Formula	Symmetry	System	Theory	Remark	Average volume per atom [Å^3/atom]	observed
Nb-Mn-Ni compound NbMn8Ni3	No. 156	-	N12	doubtful	11.3	-
ordered NbBr3.5Cl0.5	No. 8	-	r²SCAN+rVV10	-	28.2	-
Pd-In-Sn compound Pd3In2Sn3	No. 166	-	hybrid DFT (HSE06)	-	20.6	-
ordered Hf0.25Zr0.25Ti0.5NbGe	No. 38	-	DFT (PBEsol)	-	17.3	-
CoNi3Al4	Pmmm	+2% biaxial strain in the (100) plane	MEAM (force field)	-	12.1	-
β-As2Te3	-	-	rev-vdW-DF2	-	28.1	As2Te3 (C2/m): volume 28.45 Å³/atom (diffraction)
Cd-Ag-Al compound Cd4AgAl3	No. 123	-	vdW-DF3-opt1	-	19.1	-
ordered Ga0.6Al0.4As	No. 119	uniaxial [100] strain of -1.5%	TPSS	-	23.1	-